Calculated properties

RhCu2Al3 in Fmm2 by r2SCAN -> volume 13.8 Å³/atom
NbSbBr in No. 187, under biaxial strain of -1% in the (0001) plane by rev-vdW-DF2 -> volume 23.2 Å³/atom
Pt<sub>3</sub>NiCu<sub>8</sub> in No. 47, under uniaxial strain of -0.75% in the [100] direction by EAM (force field) -> volume 11.8 Å³/atom
PtNiSi in No. 216 by PBE -> volume 14.7 Å³/atom
HfMo<sub>5</sub>N<sub>6</sub> in No. 12 by PBEsol -> volume 10.1 Å³/atom
BaPbZrRuO<sub>6</sub> in No. 99 by PBE -> volume 14.1 Å³/atom
rock-salt AgI by PBE+rVV10L -> volume 28.2 Å³/atom; vs lab value: AgI (P6mm): volume 34.45 Å³/atom (diffraction)
AuCuBr<sub>2</sub> in No. 160, pressure: 1.5 GPa by SevenNet-0 (machine-learned potential) -> volume 24.9 Å³/atom
Te<sub>2</sub>SeO<sub>9</sub> in No. 164, pressure: 16 GPa by PET-OMat-S (machine-learned potential) -> volume 12.2 Å³/atom
ZrTi<sub>2</sub>CrC<sub>4</sub> in No. 12, under biaxial strain of +0.5% in the (001) plane by PET-OMat-S (machine-learned potential) -> volume 10.6 Å³/atom
LiF by PBE+D3(BJ) -> volume 8.1 Å³/atom; vs lab value: volume 8.17 Å³/atom (diffraction)
ordered MoS<sub>1.75</sub>Se<sub>0.25</sub> in No. 6, under biaxial strain of -4.5% in the (001) plane by PBE+D3(BJ) -> volume 16.3 Å³/atom
Co<sub>8</sub>Pt<sub>4</sub>Ge<sub>5</sub> in No. 87 by PBE -> volume 13.3 Å³/atom
HfZrTi2O8 in C222 by PBE -> volume 13.1 Å³/atom
Co3O4 in Fd-3m by PBEsol -> volume 9.0 Å³/atom; vs lab value: volume 9.37 Å³/atom (diffraction)
FeNiH4 in Cmmm by r2SCAN -> volume 6.7 Å³/atom